Computed values

tetragonal Zn4PbS5 (I4/mmm, no. 139) by DFT (LDA) -> theoretical band-gap energy 0.00 eV
rhombohedral CsTmTe2 (R-3m, no. 166) by HSEsol -> maximum local spin moment 1.982 μ_B
hexagonal titanium diselenide (P6_3mc, no. 186), biaxial ε_∥ = -1.6%, (0001) plane by r²SCAN+rVV10 -> N(E) within ~0.2 eV of E_F 0.277 states/eV per atom
A15 Mo3Si (Pm-3n) by HISS -> average volume per atom 14.2 Å3/atom [lab value: volume 14.64 Å³/atom (diffraction)]
orthorhombic FeMg2PN4 (Fmm2, no. 42) by DFT-HSE06 (remark: doubtful: it includes the strain energy of another functional's geometry) -> E_form -0.69 eV atom⁻¹
tetragonal In2Ni3PdZr2 (P-4m2, no. 115) by DFT-PBEsol -> frequency of the lowest Γ-point optical mode (negative values denote imaginary frequencies) 61.75 cm^-1
monoclinic Li2N2C2SO (Pm, no. 6) by TASK (remark: doubtful) -> hole conductivity effective mass (directional harmonic mean) 1.049 m₀
monoclinic PtCo2Ti3Si3 (Cm, no. 8), +1% [001] uniaxial strain by DFT-PBEsol -> average volume per atom 14.5 Å3/atom